Calculated properties

Al3P2As (space group I-4m2), under 1 GPa pressure / HSE / theoretical band gap 2.2 eV
calcite CaCO3 (space group R-3c) / HSE / theoretical band gap 7.1 eV
BaTi2N3 (space group Immm), at the lattice parameters of CaTi2N3 / HSE / theoretical band gap 0.0 eV
Ag2CdSiS4 (space group Pmn21), ε_biax = +1.2% in the (010) plane / DD-PBE0 / theoretical band gap 2.3 eV [experiment: unstrained Ag2CdSiS4 (Pmn21): band gap = 2.56 eV (powder, diffuse reflectance)]
GaAl2BN4 (space group I-42m), under 6 GPa pressure / HSE / theoretical band gap 4.4 eV
Na2SrSnCl6 (space group R3) / HSE / theoretical band gap 4.7 eV
SrCa4CdSe6 (space group C2/m), ε_biax = -2.4% in the (010) plane / r²SCAN+SOC / theoretical band gap 2.4 eV
Ba2ScLiO4 (space group P4/mmm) / GGA-PBEsol / theoretical band gap 1.9 eV